Calculations on PdCo2Sn4 (space group C2/m) (+0.8% biaxial strain in the (100) plane) with HISS yield a D(E) averaged from about 0.2 eV below to about 0.2 eV above EF of 0.339 states/eV per atom, a strain energy of 1.565 meV atom⁻¹ and an average in-plane stress (tensile positive) of 1.772 GPa.

With rMS-RPBEl, we obtain for UReB3 (space group P63/mmc) (+0.8% uniaxial strain along [11-20]) an atomic volume of 11.3 Å³/atom. Experimentally, unstrained UReB3 (P63/mmc) has a volume of 11.40 Å³/atom (diffraction).

With HSE06+BSE, we obtain for CN (space group Pnnm) (at 16 GPa) a BSE refractive index at 589 nm of 2.280. In experiments on CN (Pbca), the refractive index is 1.462 (film, at 670 nm, 100 K, two-laser interferometry).

With hybrid DFT (HSE06), we obtain for Ge4SnSTe2Se2 (space group C2/m) a computed Eg^dir of 0.499 eV.

Calculations on Ti4CuAl (space group P4/mmm) (+0.75% biaxial strain in the (110) plane) with DFT (r2SCAN) yield a D(E) averaged from about 0.2 eV below to about 0.2 eV above EF of 0.829 states/eV per atom, a strain energy of 0.948 meV atom⁻¹ and an average in-plane stress (tensile positive) of 1.306 GPa.

Calculations on Ba2FeIr4Ge3 (space group P-4m2) with DFT (r2SCAN) yield a ΔEf of -0.48 eV per atom.

With hybrid DFT (HSE06), we obtain for Y3FeMg5 (space group P-62m) (remark: not the ground state) a total magnetic moment per atom of 0.38 μ_B/atom.

With PBEsol+DMFT, we obtain for ZrFeCoSi (space group P4222) a maximum PM-phase persistent d-shell moment of 0.306 μ_B, a largest instantaneous d-shell moment m_inst of 1.706 μ_B and a m*/m_band of 1.388.

Calculations on HfZrMo2Si2 (space group Pmn21) with DFT (r2SCAN) yield a bulk modulus of 192 GPa.

Calculations on CrRuIr2 (space group P4/mmm) (on the lattice of NbRuIr2) with DFT (PBEsol) yield a second-order elastic constant C12 of 128.4 GPa, a second-order elastic constant C13 of 123.3 GPa, a second-order elastic constant C33 of 367.5 GPa, a second-order elastic constant C44 of 202.8 GPa, a largest single-site spin moment (m_max) of 1.677 μ_B and a Poisson's ratio (Hill) of 0.181.

Calculations on WRu2Co (space group Pmm2) with DFT (LDA) yield a D(E) averaged from about 0.2 eV below to about 0.2 eV above EF of 0.842 states/eV per atom.

With DFT (PBEsol), we obtain for Sc2Ga3 (space group Immm) a D(E) averaged from about 0.2 eV below to about 0.2 eV above EF of 0.749 states/eV per atom.